DFT results

Formula & Symmetry & System & observed & Theory & Remark & Result \\
\hline
γ-tin nitride & - & r2SCAN-optimized structure & band gap = 1.55 eV (γ, spinel) & GLLB-SC & - & calculated direct gap E_g^dir 1.45 eV \\
natrotantite (Na2Ta4O11) & - & - & volume = 11.99 Å³/atom (diffraction) & DFT-PBE & - & volume per atom 12.3 Å3/atom \\
cubic Cr23C6 & Fm-3m & - & formation enthalpy = -328.44 kJ/mol, or -0.11738 eV/atom (298 K) & BEEF-vdW & - & formation energy from the elements -0.04 eV/atom \\
cubic ZrB12 (zirconium dodecaboride) & Fm-3m & - & C11 = 443 GPa (low-temperature measurement), C12 = 129 GPa (low-temperature measurement) & PBE0 & - & shear modulus (isotropic average) 210 GPa; Young's modulus of a randomly oriented polycrystal 490 GPa; effective isotropic Poisson ratio 0.169; C11 438 GPa; C12 152 GPa; C13 152 GPa \\
CdIn2S4 & Fd-3m & - & refractive index = 2.55 & revPBE & of the electrons alone, at long wavelengths & refractive index (RI) 2.69; birefringence 0.000 \\
delta-AuSn & P63/mmc & - & volume = 22.35 Å³/atom (diffraction) & DFT-r2SCAN & - & volume per atom 23.0 Å3/atom \\
monoclinic Pb5S2I6 & C2/m & - & volume = 35.26 Å³/atom (diffraction) & optB88-vdW & - & volume per atom 36.6 Å3/atom \\
monoclinic ZnWO4 (zinc tungstate) & P2/c & - & static permittivity = 15 (microwave permittivity) & r2SCANh & - & low-frequency dielectric constant 17.3 \\
sursassite Mn2Al3Si3O11(OH)3 & - & - & - & DFT-PBEsol & in its own antiferromagnetic order & net magnetic moment μ 0.00 μB per atom \\
monoclinic CoP2 (cobalt diphosphide) & P21/c & - & a = 5.55, b = 5.54, c = 5.61 Å (powder, on the paper's own axes) & r2SCANh & - & lattice parameter a 5.501 angstrom; b 5.511 angstrom; c-axis length 5.564 angstrom; angle β between lattice vectors a and c 114.76 deg \\
inverse spinel cobalt ferrite & Imma & - & CoFe2O4 (spinel, Fd-3m): saturation moment per atom = 0.529 μB (0 K) & DFT-r2SCAN & - & net magnetic moment μ 0.43 μB per atom \\
EuO & Fm-3m & - & Debye temperature = 353 K & r2SCAN+D3 & - & longitudinal sound speed c_l 4.75 km/s; speed of sound (shear) 2.77 km/s; T_D 362 K \\